Simulation summary

In1 La2 Te4 [#122] by r2SCAN+rVV10 → average volume per atom 32 Å³/atom
As4 Be8 Si1 [#119] by r2SCAN → crystallographic density D_x 3.60 g/cm3, cohesion energy 3.64 eV atom⁻¹
rutile-type cobalt fluoride by r2SCAN+U → largest site-resolved magnetic moment 2.64 μ_B, saturation magnetization 0.00 T, energy of the lowest non-ferromagnetic order relative to the ferromagnetic state -12 meV per magnetic atom; vs experimental value: ordered moment = 2.57 μB (for Co, at a low temperature)
Ag1 I2 [#166] by HSE06 → computed band-gap energy 1.1 eV